First-principles data

[revPBE] 2H-GaS (remark: it relaxed far from the starting structure): electronic dielectric constant = 4.45 [observed: electronic permittivity = 7.2 (in the basal plane, at 295 K, by far-infrared transmission, on a single crystal)]
[optB86b-vdW, under hydrostatic pressure] TbPO4 (I41/amd): incompressibility = 146 GPa
[vdW-DF-cx] 1T-TiSe2: mean atomic volume = 20.9 Å^3/atom [observed: volume = 21.80 Å³/atom (diffraction)]
[PBE] rocksalt EuSe (Fm-3m): cell length a = 6.109 angstrom [observed: a = 6.2 Å]
[RPBE] α-Fe2O3: μ_spin(Fe) = 3.43 μB [observed: ordered moment = 4.22 μB (powder, for Fe, neutron diffraction)]
[HSEsol] NbFeSb half-Heusler: E_form = -0.11 eV per atom
[HSE06+D3] γ′-Fe4N (Pm-3m): μ_spin(Fe) = 3.23 μB [observed: ordered moment = 2 μB (for Fe, face-centre site next to N, approximate)]
[optB86b-vdW] Na (Im-3m): cell length a = 4.182 angstrom [observed: a = 4.24 Å (90 K)]
[HSEsol] η-Ti4Ni2O: mean atomic volume = 12.4 Å^3/atom [observed: volume = 12.98 Å³/atom (diffraction)]
[PBEsol] chalcopyrite CuAlSe2 (I-42d): E_form = -0.60 eV per atom
[r²SCAN+rVV10] BaV2O5(SeO3) (Pnma): atomisation energy per atom = 5.50 eV per atom
[rev-vdW-DF2] erbium chloride ErCl3 (C2/m): cell length a = 6.760 angstrom, unit-cell edge length b = 11.666 angstrom, lattice parameter c = 6.356 angstrom, interaxial angle β = 110.71 degrees
[vdW-DF2] K2SiO3 (P21/c): theoretical energy band gap = 3.49 eV
[vdW-DF-cx] lutetium cobalt carbide LuCoC2 (Amm2): E_form = -0.42 eV per atom
[r²SCAN+D4] cubic RbBH4 (F-43m): orientation-averaged shear modulus G = 9.10 GPa, polycrystalline Young's modulus E = 22.7 GPa, ν (polycrystalline) = 0.248, C11 = 37.3 GPa, C12 = 3.9 GPa, C13 = 3.9 GPa
[rVV10] strontianite (SrCO3) (Pnma): C33 = 105 GPa, C44 = 36.2 GPa, C66 = 27.0 GPa
[RPBE] beta-pyrochlore CsOs2O6: magnetic moment per atom = 0.00 μB per atom
[r2SCAN] wolframite-type MgWO4 (P2/c) (remark: of the electrons alone, at long wavelengths): index of refraction (n) = 2.03, double refraction = 0.211 [observed: refractive index = 2.167 (at 1064 nm, greatest principal value, prisms)]
[optB86b-vdW] Ta5Ge3 (I4/mcm): E_form = -0.38 eV per atom
[B3LYP] lanthanum magnesium titanium oxide La2MgTiO6 (P21/c), at the r²SCAN equilibrium geometry: theoretical energy band gap = 5.21 eV
[HSE06] sodium tungsten oxide Na2W2O7 (Cmce) (remark: of the electrons alone, at long wavelengths): index of refraction (n) = 1.71, double refraction = 0.165
[G0W0 and the Wannier-Mott model, for the lowest exciton, which may be dark or indirect] cubic GaP, at the r²SCAN equilibrium geometry (remark: estimated for the indirect exciton, with the direct one at 2.88 eV, and with the binding by the Wannier–Mott model): theoretical optical gap = 2.41 eV [observed: band gap = 2.2 eV]
[LDA] fcc Pd: μ_spin(Pd) = 0.00 μB
[SCAN] akimotoite (MgSiO3) (R-3): incompressibility = 216 GPa [observed: bulk modulus = 212 GPa (ilmenite structure, 298 K, adiabatic)]
[HSE06] LiBa4Ga5Se12 (P-421c): cell length a = 13.756 angstrom, lattice parameter c = 6.534 angstrom [observed: a = 13.591, c = 6.515 Å (93 K, diffraction)]
[PBE0] cerussite (PbCO3) (Pnma): mean atomic volume = 13.7 Å^3/atom [observed: volume = 13.50 Å³/atom (diffraction)]
[revTPSS] Sc-Ga compound Sc5Ga3 (P63/mcm): E_form = -0.57 eV per atom [observed: formation enthalpy = -475.2 kJ/mol (powder, 298 K, direct synthesis calorimetry)]
[r²SCANh] Pb2Nb2O3(SeO3)4 (C2/c): E_form = -1.57 eV per atom
[PET-MAD (a learned potential that was trained on r²SCAN), at its own relaxed structure and not DFT's] rocksalt AgBr (Fm-3m): E_form = -0.45 eV per atom [observed: formation enthalpy = -100.4 kJ/mol (bromargyrite, 298 K)]
[HSEsol] O'3-NaNiO2: magnetic moment per atom = 0.25 μB per atom
[r2SCAN] hexagonal LaBr3: E_form = -2.30 eV per atom [observed: formation enthalpy = -904.3 kJ/mol, or -2.343 eV/atom (298.15 K, quoted from Cordfunke and Konings' critical assessment)]
[r²SCAN+D4] LiH (Fm-3m): cell length a = 3.986 angstrom [observed: a = 4.085 Å (rock-salt, single crystal, 298 K, 6LiH isotopic composition, x-ray diffraction)]